Simulation summary

We ran HSE06 on B19 nitinol (remark: without LO-TO splitting) and found that its highest-frequency Γ mode without LO–TO splitting is 280 1/cm. When Y₄ZrNbZn₆ (space group C2/m) is calculated with PBEsol, the lowest ω_opt(Γ) (< 0 if imaginary) is 54.94 1/cm. We ran GW (G0W0@HSE06) on CsScSeTe (space group R3m) (using the CsYSeTe cell parameters) and found that its theoretical minimum direct energy gap is 2.859 eV. When TiSi2-type RuAl₂ is calculated with MACE-MPA-0 (machine-learned potential) (remark: without LO-TO splitting), the highest-frequency Γ mode without LO–TO splitting is 377 1/cm. We ran PBEsol on HSE06 bands+SOC on BSe (space group P-3m1) and found that its isotropically averaged electron mobility μ_e at 300 K is 423.9 cm² V⁻¹ s⁻¹, its μ_n (⊥ c, T = 300 K) is 458.0 cm² V⁻¹ s⁻¹, its μ_e,∥c (300 K) is 355.9 cm² V⁻¹ s⁻¹ and its c-axis μ_p at 300 K is 470.6 cm² V⁻¹ s⁻¹. When Ba2SrAs2 (space group P-3m1) is calculated with DD-RSH-CAM, the theoretical energy gap is 1.11 eV. When Sc₃Pt₂Mg (space group P4/mmm) is calculated with MACE-MPA-0 (machine-learned potential) (remark: without LO-TO splitting), the highest-frequency Γ mode without LO–TO splitting is 245 1/cm. We ran HISS on Sc₃C₂ (space group R3̄m) and found that its lowest ω_opt(Γ) (< 0 if imaginary) is 133.4 1/cm. We ran r2SCAN on PdSe2 (space group Pa-3) (+2.25% biaxial strain in the (001) plane) and found that its V/N is 20.5 Å^3/atom. When unstrained PdSe2 (Pbca) is measured, the volume is 21.20 Å³/atom (diffraction). When NaSbTe₂ (space group R3m) is calculated with r2SCAN+D4, the V/N is 31.8 Å^3/atom. When CuMn₂As₂O₈ (space group P1̄) is calculated with TPSSh, the net magnetic moment μ is 0.85 Bohr magnetons per atom. We ran r2SCAN on Ge₂Si (space group P3̄m1) (under biaxial strain of -0.75% in the (0001) plane) and found that its V/N is 21.6 Å^3/atom. When Ta₂CrIr (space group P4/mmm) is calculated with SevenNet-0 (machine-learned potential) (remark: without LO-TO splitting), the highest-frequency Γ mode without LO–TO splitting is 193 1/cm. When La4YLiS8 (space group I-4) is calculated with HSE06 (remark: doubtful: the cell and its end members may not have kept one structure), the energy of mixing ΔE_mix (reference states: La₅LiS₈ and Y₅LiS₈, both in space group I4̄) is 4.339 meV/atom. When Cu2CdSiS4 (space group Pmn21) (-0.75% uniaxial strain along [010]) is calculated with evGW@r2SCAN (remark: doubtful: the differences between the cells may be largely numerical noise or rounding), the theoretical energy gap is 2.08 eV. Experimentally, unstrained Cu2CdSiS4 (wurtz-stannite, Pmn21) has a band gap of 2.45 eV (300 K, indirect). We ran r2SCAN on wurtzite cadmium selenide (space group P6₃mc) (under biaxial strain of -0.5% in the (112̄0) plane) and found that its relative change in the (112̄0) interplanar spacing is 0.570 %.